Simulation summary

DFT (PBE) predicts that Fe2 Ni1 Pt1 in Cmmm, orthorhombic (-1% biaxial strain in the (010) plane) has a net magnetic moment μ of 1.58 μ_B/atom. r2SCAN meta-GGA gives Ag2 Cr2 Mn1 O7 in P-421m, tetragonal a net magnetic moment μ of 0.58 μ_B/atom. r2SCAN meta-GGA gives AgCuMnO3 in Pnna a net magnetic moment μ of 0.50 μ_B/atom. rev-vdW-DF2 gives Fe1 Te2 Zn1 in P-4m2, tetragonal (+2.4% biaxial strain in the (001) plane) a net magnetic moment μ of 0.00 μ_B/atom. PW91 gives Cd1 Co4 Mg1 O6 in P3m1, trigonal a net magnetic moment μ of 1.00 μ_B/atom. r2SCAN meta-GGA gives Fe1 Mn1 Pt1 in I4mm, tetragonal a net magnetic moment μ of 0.00 μ_B/atom. DFT-LDA gives an isolated sheet of Sb1 Se4 V1 (+1.6% uniaxial strain in its plane, at right angles to a shortest lattice vector, other dimensions held) a net magnetic moment μ of 0.00 μ_B/atom. DFT (PBEsol) gives Ni5Au2 in C2/m (-1% biaxial strain in the (001) plane) a net magnetic moment μ of 0.39 μ_B/atom. revTPSS predicts that Al1 Bi1 Fe2 O6 in R3, rhombohedral (on the lattice of ScBiFe2O6) has a net magnetic moment μ of 0.00 μ_B/atom. DFT (PBEsol) gives Al2 Co3 Pt3 in Fmmm, orthorhombic (on the lattice of Co3Au3Al2) a net magnetic moment μ of 0.60 μ_B/atom. HSE06 hybrid DFT gives a sheet of NiH2O2 a net magnetic moment μ of 0.40 μ_B/atom. DFT (PBE) gives fcc nickel a net magnetic moment μ of 0.61 μ_B/atom. Experimentally, it has a saturation moment per atom of 0.6 μB (fcc). DFT (PBE) gives Cr1 F6 K2 Mg1 in I4/mmm, tetragonal (at 5 GPa) a net magnetic moment μ of 0.40 μ_B/atom. DFT (PBE) predicts that Ca2 Fe1 La1 O6 in R-3, rhombohedral (-2.4% biaxial strain in the (0001) plane) has a net magnetic moment μ of 0.30 μ_B/atom. PBE+U predicts that Mg4 Mn6 O13 in I-43m, cubic has a net magnetic moment μ of 1.04 μ_B/atom. DFT (PBE) gives O4 Ti1 V1 in Cmmm, orthorhombic (+3% uniaxial strain along [001]) a net magnetic moment μ of 0.17 μ_B/atom. r2SCAN meta-GGA gives Ca3FeNiO6 in R-3c a net magnetic moment μ of 0.36 μ_B/atom. DFT (PBEsol) predicts that Cd2 Mn1 Te4 Zn1 in Cm, monoclinic has a net magnetic moment μ of 0.62 μ_B/atom. r2SCAN meta-GGA predicts that Cr2 Ga2 O9 Sb2 in Pbam, orthorhombic has a net magnetic moment μ of 0.00 μ_B/atom. DFT (PBE) predicts that Fe1 O6 Ru1 Sb2 in C2/m, monoclinic (at 20 GPa) (remark: doubtful) has a net magnetic moment μ of 0.28 μ_B/atom. DFT (PBEsol) gives Mn2 Sb2 Sc1 in P-3m1, trigonal (-1.2% biaxial strain in the (0001) plane) a net magnetic moment μ of 0.00 μ_B/atom. DFT (PBE) gives chromium(II) hydride in I4/mmm, tetragonal a net magnetic moment μ of 0.00 μ_B/atom. vdW-DF2 gives CoCrGe2 in P21 (-3% uniaxial strain along [001]) a net magnetic moment μ of 0.26 μ_B/atom. DFT (PBE) predicts that Ge1 Mn3 in P63/mmc, hexagonal (+1.2% biaxial strain in the (10-10) plane) has a net magnetic moment μ of 1.27 μ_B/atom. Experiment gives unstrained Ge1 Mn3 (D0_22, I4/mmm) a saturation moment per atom of 0.23 μB (298 K, composition Mn3.4Ge). DFT (PBEsol) gives Fe7Co in P2/m (-2% uniaxial strain along [010]) a net magnetic moment μ of 2.19 μ_B/atom. DFT (PBEsol) predicts that Co1 Cu2 Sn1 in P4/mmm, tetragonal has a net magnetic moment μ of 0.04 μ_B/atom. r2SCAN meta-GGA predicts that Fe1 Ru1 in Pm-3m, cubic has a net magnetic moment μ of 1.96 μ_B/atom. r2SCAN meta-GGA predicts that Fe2ZrWO8 in Amm2 (remark: not the ground state) has a net magnetic moment μ of 0.83 μ_B/atom. DFT (PBE) predicts that Ga1 Mn1 Pt1 in P63/mmc, hexagonal (-2.4% biaxial strain in the (0001) plane) has a net magnetic moment μ of 1.07 μ_B/atom. In the lab, unstrained Ga1 Mn1 Pt1 (Ni2In type, P63/mmc) shows a saturation moment per atom of 0.8767 μB (powder, 4 K, VSM magnetometry). DFT (PBE) gives MnAlPb in P4/nmm (on the lattice of MnAlGe) a net magnetic moment μ of 0.56 μ_B/atom. WC gives ordered FeS0.5Se0.5 in C222, orthorhombic a net magnetic moment μ of 0.00 μ_B/atom. r2SCAN+rVV10 predicts that Bi1 Fe2 O6 Sc1 in R3, rhombohedral (spins alternating (0001) planes) has a net magnetic moment μ of 0.00 μ_B/atom.